Computed values

Formula & Space group & System & Functional & Remark & Result & measured \\
\hline
Al2Si2O7 & P2_1/c, no. 14 & - & r²SCAN+D4 & - & computed widest DOS gap near the Fermi level EF 5.966 eV; computed energy gap between occupied and unoccupied states 5.966 eV & - \\
Tl2PdHg2Cl8 & C2/m, no. 12 & cadmium-on-thallium substitution, 1 in 4 & hybrid DFT (HSE06) & - & computed widest DOS gap near the Fermi level EF 1.144 eV; computed energy gap between occupied and unoccupied states 0.234 eV & - \\
RaB2SnO6 & R-3, no. 148 & phosphorus-on-oxygen substitution, 1 in 18 & hybrid DFT (HSE06) & - & computed widest DOS gap near the Fermi level EF 2.450 eV; computed energy gap between occupied and unoccupied states 2.450 eV; total spin magnetic moment of the cell 1 μB; maximum atom-resolved spin moment 0.314 μB & - \\
Mg3Zn3Se4Te2 & P3m1 & Sb substituting for Te (site 1 of 2), 1 in 6 & hybrid DFT (HSE06) & doubtful: the cells may be in different spin or electronic states, so their differences needn't come from the stated change & computed widest DOS gap near the Fermi level EF 1.249 eV; total spin magnetic moment of the cell 0.000 μB; maximum atom-resolved spin moment 0.000 μB & - \\
Ga2AlSb3 & Cc, no. 9 & - & DD-r²SCANH & - & computed widest DOS gap near the Fermi level EF 1.105 eV; computed energy gap between occupied and unoccupied states 1.105 eV & - \\
pyrochlore-type indium disilicate & - & - & DD-RSH-CAM & - & computed widest DOS gap near the Fermi level EF 5.018 eV; computed energy gap between occupied and unoccupied states 5.018 eV & - \\
MgCd2S3 & P3m1, no. 156 & bismuth-on-sulfur substitution (site 1 of 6), 1 in 18 & PBEsol+D3(BJ) & - & computed widest DOS gap near the Fermi level EF 0.676 eV; computed energy gap between occupied and unoccupied states 0.000 eV & - \\
NaTaN2 & I-42d, no. 122 & - & hybrid DFT (HSE06) & - & computed widest DOS gap near the Fermi level EF 3.792 eV; computed energy gap between occupied and unoccupied states 3.792 eV & - \\
Zr3Ge3N8 & Imm2, no. 44 & - & DFT (LDA) & - & computed widest DOS gap near the Fermi level EF 0.784 eV; computed energy gap between occupied and unoccupied states 0.784 eV & - \\
Ba2Bi2O7 & Imma, no. 74 & rubidium-on-barium substitution (site 2 of 2), 1 in 8 & hybrid DFT (HSE06) & - & computed widest DOS gap near the Fermi level EF 1.405 eV; computed energy gap between occupied and unoccupied states 0.000 eV & - \\
Y3Sc2GaN6 & Cm, no. 8 & neutral scandium antisite on the yttrium site (site 2 of 3), 36-atom cell & mBEEF & - & computed widest DOS gap near the Fermi level EF 1.276 eV; computed energy gap between occupied and unoccupied states 1.276 eV & - \\
HP-bismuth(III) oxide & - & cadmium-on-bismuth substitution (5-fold site), 12.5% Cd & hybrid DFT (HSE06) & - & computed widest DOS gap near the Fermi level EF 2.110 eV; computed energy gap between occupied and unoccupied states 0.000 eV & undoped Bi2O3 (phase not stated): band gap = 2.8 eV (300 K, direct) \\
InBiTe & Pnma & Sb substituting for Te, 12.5% Sb & DFT (r2SCAN) & doubtful & computed widest DOS gap near the Fermi level EF 0.582 eV & - \\
orthorhombic ZnSiN2 & Pna21 & - & hybrid DFT (HSE06) & - & computed widest DOS gap near the Fermi level EF 4.819 eV; computed energy gap between occupied and unoccupied states 4.819 eV & - \\
CaRuO4 & I41/amd & Mg substituting for Ca, 1 in 6 & HSEsol & - & computed widest DOS gap near the Fermi level EF 2.232 eV; computed energy gap between occupied and unoccupied states 2.232 eV; total spin magnetic moment of the cell 0.000 μB; maximum atom-resolved spin moment 0.913 μB & - \\
lithium hexafluoroplatinate(IV) & P4_2/mnm, no. 136 & neutral fluorine vacancy (site 1 of 2), 36-atom cell & hybrid DFT (HSE06) & - & computed widest DOS gap near the Fermi level EF 3.285 eV; computed energy gap between occupied and unoccupied states 3.285 eV; total spin magnetic moment of the cell 1 μB; maximum atom-resolved spin moment 0.672 μB & - \\
Cd2Zn2Se3Te & C2, no. 5 & bismuth-on-tellurium substitution, 1 in 4 & DFT (r2SCAN) & doubtful & computed widest DOS gap near the Fermi level EF 0.665 eV & - \\
In4Ga4As3Sb5 & P1 & neutral Sb-on-Ga antisite (site 4 of 4), 32-atom cell & hybrid DFT (HSE06) & - & computed widest DOS gap near the Fermi level EF 0.468 eV; computed energy gap between occupied and unoccupied states 0.468 eV & - \\
silver tetracyanoborate & P-43m, no. 215 & titanium-on-silver substitution, 1 in 4 & r²SCAN+rVV10 & - & computed widest DOS gap near the Fermi level EF 2.233 eV & - \\
Y2ScInN4 & C2/m, no. 12 & neutral scandium vacancy (site 1 of 2), 32-atom cell & DFT-PBEsol & - & computed widest DOS gap near the Fermi level EF 0.658 eV; computed energy gap between occupied and unoccupied states 0.000 eV & - \\
InAl2As3 & Pmn2_1, no. 31 & - & hybrid DFT (HSE06) & - & computed widest DOS gap near the Fermi level EF 1.672 eV; computed energy gap between occupied and unoccupied states 1.672 eV & - \\
strontium pyrovanadate & C2/m, no. 12 & niobium-on-vanadium substitution, 1 in 6 & HSE12s & - & computed widest DOS gap near the Fermi level EF 5.355 eV; computed energy gap between occupied and unoccupied states 5.355 eV & undoped Sr2V2O7 (P-1): band gap = 2.97 eV (powder, UV-visible absorption edge) \\
RhSbS3 & - & tin-on-rhodium substitution in a sheet, 1 in 8 & hybrid DFT (HSE06) & doubtful: a missing or small moment may come from starting with too little spin, or none & computed widest DOS gap near the Fermi level EF 0.551 eV; computed energy gap between occupied and unoccupied states 0.000 eV & - \\
MgGaAlSe2Te2 & P1, no. 1 & sulfur-on-selenium substitution (site 2 of 2), 10% S & hybrid DFT (HSE06) & - & computed widest DOS gap near the Fermi level EF 2.575 eV; computed energy gap between occupied and unoccupied states 2.575 eV & - \\
ordered Sc0.25In0.75N & R3m, no. 160 & arsenic-on-nitrogen substitution (site 2 of 4), 1 in 16 & M08-SO & - & computed widest DOS gap near the Fermi level EF 2.476 eV; computed energy gap between occupied and unoccupied states 2.476 eV & - \\
hexagonal cadmium telluride & - & gallium-on-cadmium substitution, 1 in 18 & r²SCAN+D3(BJ)-ATM & - & computed widest DOS gap near the Fermi level EF 0.924 eV; computed energy gap between occupied and unoccupied states 0.000 eV & CdTe (P63mc): band gap = 1.47 eV (film, UV-Vis absorption) \\
zinc orthotitanate & P4_322, no. 95 & tin-on-zinc substitution (6-fold site), 1 in 8 & DD-RSH-CAM & doubtful: a hybrid seldom loses a moment, so this one has probably kept a false state from its start & computed widest DOS gap near the Fermi level EF 2.518 eV; computed energy gap between occupied and unoccupied states 2.518 eV; total spin magnetic moment of the cell 0.000 μB; maximum atom-resolved spin moment 0.774 μB & undoped Zn2TiO4 (cubic inverse spinel, Fd-3m): optical gap = 3.44 eV (direct Tauc plot, phase assigned within multiphase powder, diffuse reflectance Tauc plot) \\
Mg3Cd3STe5 & P3m1, no. 156 & - & DFT (LDA) & - & computed widest DOS gap near the Fermi level EF 0.430 eV; computed energy gap between occupied and unoccupied states 0.430 eV & - \\
YInSe3 & P3m1, no. 156 & tellurium-on-selenium substitution (next to 1 In), 1 in 27 & rVV10 & - & computed widest DOS gap near the Fermi level EF 0.503 eV; computed energy gap between occupied and unoccupied states 0.503 eV & - \\
Ba2Mn2As2O & C2/m, no. 12 & neutral hydrogen in an interstitial position, 28-atom cell & MS0 & - & computed widest DOS gap near the Fermi level EF 0.648 eV; computed energy gap between occupied and unoccupied states 0.648 eV & - \\
cassiterite (stannic oxide) & - & zirconium-on-tin substitution, 1 in 8 & DFT (LDA) & - & computed widest DOS gap near the Fermi level EF 1.369 eV; computed energy gap between occupied and unoccupied states 1.369 eV & undoped SnO2 (rutile, P42/mnm): band gap = 3.54 eV (298 K, direct) \\
YInO3 & P63cm & Si substituting for In, 1 in 6 & vdW-DF2 & - & computed widest DOS gap near the Fermi level EF 1.807 eV; computed energy gap between occupied and unoccupied states 0.000 eV & undoped YInO3 (P63cm): band gap = 3.8 eV (powder, diffuse reflectance edge) \\